First-principles data

Calculations on ordered In₀.₅Ga₀.₅P₀.₅Sb₀.₅ (Pmm2) with PET-MAD-S 1.6 (machine-learned potential) yield a mean atomic volume of 27.1 Å3/atom. With MACE-MPA-0 (machine-learned potential), we obtain for Pb₂SbVO₆ (Amm2) a mean atomic volume of 13.6 Å3/atom. With PBEsol, we obtain for LaFe₂Si₂ (I4/mmm) a mean atomic volume of 15.7 Å3/atom. Calculations on ReMoS₂Se₂ (Pm) with PBE+D3(BJ) yield a mean atomic volume of 18.2 Å3/atom. Calculations on LiLaRu₂O₆ (Imm2) with PBEsol (remark: doubtful) yield a mean atomic volume of 11.1 Å3/atom. Calculations on ordered Cd₀.₅Zn₀.₅S₀.₅Se₀.₅ (P3m1) with Stillinger-Weber (force field) yield a mean atomic volume of 23.4 Å3/atom. With PET-OMat-S+D3(BJ) (machine-learned potential), we obtain for Pb₂TiSnO₆ (I4/m) a mean atomic volume of 13.0 Å3/atom. Calculations on Au₅Sb (R32) with PET-OMat-S (machine-learned potential) yield a mean atomic volume of 19.2 Å3/atom. With PBEsol, we obtain for Ni3Cu3Sn2 (Pmm2) (+2% biaxial strain in the (100) plane) a mean atomic volume of 13.3 Å3/atom. Calculations on TiWO₅ (I4mm) with PET-MAD-S 1.6 (machine-learned potential) yield a mean atomic volume of 17.2 Å3/atom. Calculations on LaScAl₂O₆ (I-42m) with r2SCAN yield a mean atomic volume of 10.2 Å3/atom. Calculations on CdZnS2 (R3m) (-0.5% biaxial strain in the (10-10) plane) with Stillinger-Weber (force field) yield a mean atomic volume of 22.0 Å3/atom. Calculations on Sr2Au3Sb3O8 (R32) with SevenNet-0 (machine-learned potential) yield a mean atomic volume of 16.1 Å3/atom. Calculations on Li2TaNbO6 (P4/m) (at 6 GPa) with PBE yield a mean atomic volume of 11.1 Å3/atom. Calculations on AlTaO4 (Pbcn) (-1% biaxial strain in the (001) plane) with PET-MAD-S 1.6 (machine-learned potential) yield a mean atomic volume of 9.9 Å3/atom. Measurements on unstrained AlTaO4 (Pbcn) find a volume of 10.06 Å³/atom (diffraction). Calculations on VPbS₂ (P6₃/mmc) (biaxially strained by -1% in the (11-20) plane) with PBEsol yield a mean atomic volume of 19.2 Å3/atom.